Simulation summary

Crystal & Symmetry & System & Theory & Remark & Result & expt. \\
\hline
NbBiAlLiO6 & Pm, monoclinic & - & HSE06@PBE & - & calculated E_g 4.47 eV & - \\
Al2GaInSe6 & R3, rhombohedral & - & DFT (PBEsol) & - & formation energy per atom -0.62 eV per atom & - \\
RuZrGe2Si2 & C2, monoclinic & - & r2SCAN+rVV10 & - & formation energy per atom -0.25 eV per atom & - \\
Sn4Ni3 & C2/m, monoclinic & - & DFT (PBEsol) & - & formation energy per atom -0.29 eV per atom & formation enthalpy -0.249 eV per atom \\
SnGe2C & P-6m2, hexagonal & - & DFT (r2SCAN) & - & average volume per atom 19.5 Å³/atom & - \\
NiCoFe2 & Pmmm, orthorhombic & uniaxial strain ∥ [010]: -1% & DFT (LDA) & doubtful & average volume per atom 10.0 Å³/atom & - \\
Cd3S2Te & C2/m, monoclinic & - & DFT (PBEsol) & - & N(E) within ~0.4 eV of E_F 0.151 states/eV per atom & - \\
W2NbS5Se & - & ultrathin sheet, uniaxial strain of +3% parallel to the shortest primitive vector, no Poisson relaxation & DFT (PBE) & - & N(E) within ~0.2 eV of E_F 0.317 states/eV per atom; strain energy 10.10 meV atom⁻¹; uniaxial stress (tension positive) 3.467 N/m & - \\
CsRbSnCl6 & F-43m & - & DFT (PBE) & doubtful & directional harmonic mean hole mass ⟨1/m_h*⟩⁻¹ 2.025 m_e & - \\
Li3PO4 & Pnma & -3% biaxial strain in the (001) plane & HSE06@PBE & - & calculated E_g 7.96 eV & unstrained Li3PO4 (Pnma): optical gap 8.37 eV (single crystal, 78 K, optical absorption edge at K = 100 cm-1) \\
NaHF2 (sodium bifluoride) & R-3m, rhombohedral & - & PBEsol+D3(BJ) & - & average volume per atom 11.6 Å³/atom & volume 11.98 Å³/atom (diffraction) \\
WTaC2 & P4/mmm, tetragonal & - & DFT (r2SCAN) & - & average volume per atom 10.8 Å³/atom & - \\
ZrSn2N4 & R3m & - & DFT (PBEsol) & - & electron effective mass m* 0.17 m_e & - \\
rock-salt yttrium nitride & Fm-3m, cubic & under biaxial strain of +0.8% in the (001) plane & DFT (r2SCAN) & - & calculated density 5.755 g/cm^3; average distance from each atom to its closest neighbor 2.438 Å; shortest center-to-vertex distance in the N coordination polyhedron 2.438 Å; maximum first-shell bond length around nitrogen 2.468 Å; (001) out-of-plane strain -0.409 % & unstrained YN (cubic, Fm-3m): density 5.87 g/cm³ \\
TiHfSi2O8 & Pmmm, orthorhombic & - & SevenNet-0 (machine-learned potential) & - & formation energy per atom -2.80 eV per atom & - \\
ordered Cd0.25Zn0.75Se & Pmm2, orthorhombic & - & HSE06@PBE & - & calculated E_g 1.77 eV & Cd0.25Zn0.75Se (alloy, F-43m): band gap 2.46 eV (film, 15 K, photoluminescence) \\
ordered Ge0.5Sn0.5Te2 & - & ultrathin sheet & WC & - & calculated E_g 0.00 eV & - \\
Zr2LaNaO6 & Pmm2, orthorhombic & - & SevenNet-0 (machine-learned potential) & - & average volume per atom 14.6 Å³/atom & - \\
Cd4S2SeTe & P3m1 & P3m1 order with 30% unlike pairs & DFT (PBEsol) & - & total energy minus that of the P3m1 configuration in which 40% of pairs are unlike -0.873 meV atom⁻¹ & - \\
CsCdI3 (cesium cadmium triiodide) & Pm-3m, cubic & - & DFT (r2SCAN) & - & formation energy per atom -1.27 eV per atom & - \\
ordered Mg0.5Zn0.5Ag3 & P4/mmm, tetragonal & - & PET-OMAD-S (machine-learned potential) & - & minimum optical phonon frequency ω_min at the Γ point (imaginary modes negative) 77.32 1/cm & - \\
NiAl & R-3m, rhombohedral & under biaxial strain of +4.5% in the (0001) plane & DFT (PBE) & - & average volume per atom 13.5 Å³/atom & unstrained NiAl (Pm-3m): volume 11.96 Å³/atom (diffraction) \\
Pb2MoO5 (dilead molybdate) & C2/m, monoclinic & uniaxial strain ∥ [100]: +1% & HSE06@PBE & - & calculated E_g 3.87 eV & unstrained Pb2MoO5 (C2/m): band gap 4.25 eV (single crystal, optical absorption edge) \\
Ca3AsBr3 & Pm-3m, cubic & fixed Ca3AsCl3 cell & DFT (PBEsol) & - & isotropic Poisson ratio (VRH) 0.272; speed of sound (longitudinal, polycrystalline) 4.884 km s⁻¹; isotropic aggregate V_S 2.733 km s⁻¹; Debye temperature derived from elastic moduli 304.4 K & - \\
Ge3S2Te3Se & - & ultrathin sheet & DFT (PBEsol) & - & average distance from each atom to its closest neighbor 2.539 Å; separation of the outermost nuclei along the surface normal 3.524 Å; a-axis lattice constant 6.246 Å; lattice constant b 10.76 Å; average distance from the Ge site to its 6 nearest neighbors 2.629 Å & - \\
Al8Mn4Ti & I4/mmm, tetragonal & - & BLYP & - & calculated E_g 0.00 eV & - \\
SbVSe4 & P-6m2, hexagonal & - & PBE+D3(BJ) & - & calculated density 6.062 g/cm^3; average distance from each atom to its closest neighbor 2.654 Å; a-axis lattice constant 3.465 Å; c lattice constant 12.87 Å; average distance from the Se site to its 3 nearest neighbors 2.654 Å & - \\
Ga2In4P3As3 & Cm, monoclinic & - & DFT (PBEsol) & - & a-axis lattice constant 18.07 Å; lattice constant b 4.111 Å; c lattice constant 8.258 Å; calculated density 5.096 g/cm^3; average distance from each atom to its closest neighbor 2.490 Å; lattice parameter β (conventional cell) 103.2 degrees & - \\
Cr2O3 (chromia) & R-3c, rhombohedral & - & r2SCAN+rVV10 & - & magnetic moment per atom 0.00 μB/atom & - \\
MoSeTe & P-6m2 & +1.8% shear strain between [11-20] and [1-100] & rev-vdW-DF2 & - & average distance from each atom to its closest neighbor 2.635 Å; shortest center-to-vertex distance in the Mo coordination polyhedron 2.557 Å; maximum first-shell bond length around molybdenum 2.724 Å & - \\
cubic perovskite barium titanate & - & uniaxial strain ∥ [001]: +4.5% & DFT (PBE) & doubtful & directional harmonic mean hole mass ⟨1/m_h*⟩⁻¹ 1.190 m_e & - \\
Rb6ClBr5 & C2/m, monoclinic & under biaxial strain of +1% in the (100) plane, other dimensions fixed & HSE06@PBE & - & calculated E_g^dir 5.205 eV & - \\